DFT results

Cs2Mn3SiF12 (R-3m, no. 166) was studied in PBE+U, where its lattice constant a equals 7.589 Å and its lattice constant c equals 18.50 Å. Within rev-vdW-DF2, Ge2SbGaTe5 (P3m1) (+3% biaxial strain in the (0001) plane) is found to have a lattice constant a of 4.321 Å, a lattice constant c of 16.08 Å, a density of 6.223 g/cm³, a mean distance to the nearest neighbour of 2.958 Å, a shortest distance from Te to its first shell of neighbours of 2.830 Å and a longest distance from Te to its first shell of neighbours of 3.220 Å. TiSnS4 (P3m1, no. 156) ((0001) biaxial strain, ε = -1%) was studied in PBE+D3(BJ), where its lattice constant a equals 3.494 Å, its lattice constant c equals 11.54 Å, its density equals 4.011 g/cm³, its mean distance to the nearest neighbour equals 2.488 Å, its shortest distance from Sn to its first shell of neighbours equals 2.536 Å and its longest distance from Sn to its first shell of neighbours equals 2.538 Å. CdZnSe2 (P3m1, no. 156) was studied in PBEsol, where its lattice constant a equals 4.128 Å, its lattice constant c equals 6.838 Å, its density equals 5.523 g/cm³, its mean distance to the nearest neighbour equals 2.493 Å and its shortest distance from Cd to another atom equals 2.598 Å. Within PBEsol, TaNbMoP3 (P3m1, no. 156) ((0001) biaxial strain, ε = +1%) is found to have a lattice constant a of 3.294 Å, a lattice constant c of 9.726 Å, a density of 8.409 g/cm³, a mean distance to the nearest neighbour of 2.489 Å, a shortest distance from Ta to its first shell of neighbours of 2.516 Å and a longest distance from Ta to its first shell of neighbours of 2.521 Å. Within PBE, Nb3VCN3 (Pmm2, no. 25) (-1% axial strain in the [010] direction) is found to have a lattice constant a of 3.092 Å, a lattice constant b of 4.331 Å, a lattice constant c of 6.225 Å, a density of 7.644 g/cm³, a mean distance to the nearest neighbour of 2.128 Å and a shortest distance from Nb to its first shell of neighbours of 2.151 Å. When NdGa (Cmcm) is measured, a = 4.435, b = 11.23, c = 4.182 Å (diffraction, on the paper's own axes). Within PBE, NdGa (Cmcm, no. 63) ((010) biaxial strain, ε = -2%) is found to have a lattice constant a of 4.451 Å, a lattice constant b of 11.50 Å, a lattice constant c of 4.105 Å, a density of 6.760 g/cm³, a mean distance to the nearest neighbour of 2.873 Å and a shortest distance from Ga to its first shell of neighbours of 2.604 Å. Within r2SCAN, Cd2Hg3SeTe4 (Imm2, no. 44) is found to have a lattice constant a of 4.606 Å, a lattice constant b of 22.97 Å, a lattice constant c of 6.470 Å, a density of 6.871 g/cm³ and a mean distance to the nearest neighbour of 2.779 Å.